Compound  Space group  System  Method  Theoretical smallest valence-to-conduction band gap at the same k-point [eV]  observed
Al1 As1 P1 Tl1  R3m  -  HSE06 hybrid DFT  0.826  -
Bi1 Cu1 Sr1  P63/mmc  -  HSE06 hybrid DFT  0.200  -
zinc-blende gallium(III) arsenide  F-43m  +1% isotropic strain within the (110) plane  HSE06 hybrid DFT  1.186  unstrained GaAs (zincblende, F-43m): band gap 1.43 eV
Cd1 Cl1 O2 P1  P21/m  -  PBE0  4.077  -
Mg1 S2 Te2 Zn3  C2  uniaxial strain ε = -1.6% along [100]  mBEEF  2.273  -
Ga2Al3P5  I-4m2  at 3 GPa  DFT (PBEsol)  1.411  -
Cd4 S1 Se1 Te2  R3m  +1% (0001) biaxial strain, out-of-plane dimension fixed  DSH+SOC  0.920  -
LaAuSe2  Pnnm  on the lattice of LaAuS2  HSE06 hybrid DFT  2.114  -
Mg1 O2 Zn1  P4/nmm  uniaxial strain ε = +3% along [100]  revM11  10.59  Mg1 O2 Zn1 (alloy, P63mc): band gap 4.5 eV (film)
InGaO3  Cmc21  -0.75% uniaxial strain along [100]  RS-DDH  4.194  unstrained InGaO3 (β-Ga2O3 type, C2/m): band gap 3.3 eV (approximate)
Hg1 Mg1 Se2  I-42d  uniaxial strain ε = +1% along [001]  TM  1.055  -
Cs1 Li1 Se2 Zn1  I-4m2  fixed CsLiZnS2 cell  HSE06 hybrid DFT  3.408  -
Be1 S2 Zn1  P-4m2  pressurized to 3 GPa  WC  3.008  -
KNbO3  Amm2  -  revTPSS  2.992  -
Fe2 Os1 P8 Ru1  C2/m  uniaxial strain ε = +1% along [001]  r2SCAN0  2.451  -
Cd1 Hg1 S3 Se1 Zn2  Pm  +2.4% (001) biaxial strain, out-of-plane dimension fixed  RS-DDH  1.498  -